We ran HSE06 hybrid DFT on SrCdGa$_{4}$O$_{8}$ [Imm2] and found that its calculated band gap is 4.0 eV.
When Ra$_{2}$YNbO$_{6}$ [Fm-3m] is calculated with HSE06 hybrid DFT, the calculated band gap is 4.5 eV.
We ran HSE06 hybrid DFT on LaSc$_{3}$Se$_{6}$ [P2$_{1}$/m] and found that its calculated band gap is 1.1 eV.
We ran HSE06 hybrid DFT on Ti$_{4}$AsN$_{3}$ [P6$_{3}$/mmc] and found that its calculated band gap is 0.0 eV.
When C6H6AgClO4 [Cmcm] is calculated with HSE06 hybrid DFT, the calculated band gap is 4.3 eV.
We ran r²SCAN+U+rVV10 on RbAgNiCl6 [P312] and found that its calculated band gap is 0.6 eV.
We ran HSE06 hybrid DFT on CrF4 [I41md] and found that its calculated band gap is 3.3 eV.
When Mn$_{2}$Ir [Cmcm] is calculated with r2SCAN meta-GGA, the calculated band gap is 0.0 eV.
We ran HSE06 hybrid DFT on NaAuNpSe$_{3}$ [Cmcm] and found that its calculated band gap is 1.2 eV.
When Nb$_{3}$Fe$_{8}$Zn [R3m] is calculated with r2SCAN meta-GGA, the calculated band gap is 0.0 eV.
When Sr$_{3}$PaTi$_{2}$O$_{9}$ [P-3m1] is calculated with r2SCAN meta-GGA, the calculated band gap is 0.0 eV.
We ran HSE06 hybrid DFT on CaZrBi$_{2}$ [R-3m] and found that its calculated band gap is 0.0 eV.
When Mg2ZnMoN4 [I-42m] is calculated with r2SCAN meta-GGA, the calculated band gap is 2.0 eV.
We ran HSE06 hybrid DFT on C12H20 [P-1] and found that its calculated band gap is 5.0 eV.
When Ba2ScPd4Sb3 [P-4m2] is calculated with r2SCAN meta-GGA, the calculated band gap is 0.0 eV.
When C12H11CdN9O3 [C2] is calculated with HSE06 hybrid DFT, the calculated band gap is 3.9 eV.
When copper germanate [P2$_{1}$/c] is calculated with HSE06 hybrid DFT, the calculated band gap is 3.4 eV. In the lab, CuGeO3 (Pmma) shows an optical gap of 3.5 eV (roughly, at an unstated temperature, from the absorption edge).
When Eu$_{2}$Mn(BO$_{3}$)$_{2}$ [C2/m] is calculated with HSE06 hybrid DFT, the calculated band gap is 2.2 eV.
We ran HSE06 hybrid DFT on C$_{8}$H$_{7}$KO$_{2}$Se [P2$_{1}$/c] and found that its calculated band gap is 3.9 eV.
We ran r2SCAN meta-GGA on laurionite (lead hydroxychloride) and found that its calculated band gap is 3.9 eV.
When C$_{6}$H$_{3}$ClN$_{2}$O$_{4}$ [P2$_{1}$2$_{1}$2$_{1}$] is calculated with HSE06 hybrid DFT, the calculated band gap is 3.3 eV.
We ran HSE06 hybrid DFT on potassium hydrogen selenite [P-1] and found that its calculated band gap is 5.8 eV.
When Bi$_{2}$MgCoO$_{6}$ [P2$_{1}$/c] is calculated with HSE06 hybrid DFT, the calculated band gap is 0.0 eV.
When Eu2TeI2 [P-3m1] is calculated with HSE06 hybrid DFT, the calculated band gap is 1.9 eV.